First-principles data

Calculations on cubic Tl₃BiF₆ in Fm-3m, cubic with DFT (PBE) yield a computed bandgap energy of 1.9 eV.
Calculations on rhombohedral Ta₂NbN₃ in R32, rhombohedral ((10-10) in-plane biaxial strain of +1.6%, no out-of-plane cell relaxation) with DFT (LDA) yield a computed bandgap energy of 0.0 eV.
Calculations on trigonal MoSSe in P3m1, trigonal with GFN1-xTB (tight binding) (remark: doubtful: it relaxed to a cell whose proportions differ from the given one's by over 8%) yield a computed bandgap energy of 0.6 eV. In experiments on MoSSe (P3m1), the band gap is 1.96 eV (film, 1 layer, 13 K, scanning tunnelling spectroscopy).
Calculations on paraelectric LiNbO₃ with PW91 yield a computed bandgap energy of 2.3 eV. When LiNbO3 (trigonal, R3c) is measured, the band gap is 4.0 eV.
With rSCAN, we obtain for SnSi3O8 in Fmm2 a computed bandgap energy of 4.2 eV.
With LDA (VWN), we obtain for tetragonal HfO₂ a computed bandgap energy of 4.4 eV. In the lab, HfO2 (phase not stated) shows a band gap of 6.0 eV.
Calculations on trigonal ordered Ga₀.₇₅Al₀.₂₅N in P3m1, trigonal (+1.6% axial strain in the [0001] direction) with GW (G0W0 from PBEsol) yield a computed bandgap energy of 3.4 eV. In experiments on Ga0.75Al0.25N (alloy, amorphous), the optical gap is 4.1 eV (film, from transmission cutoff near 300 nm, UV-visible transmission).
With DFT (r2SCAN), we obtain for IrNiSi2 in Pmm2 a computed bandgap energy of 0.0 eV.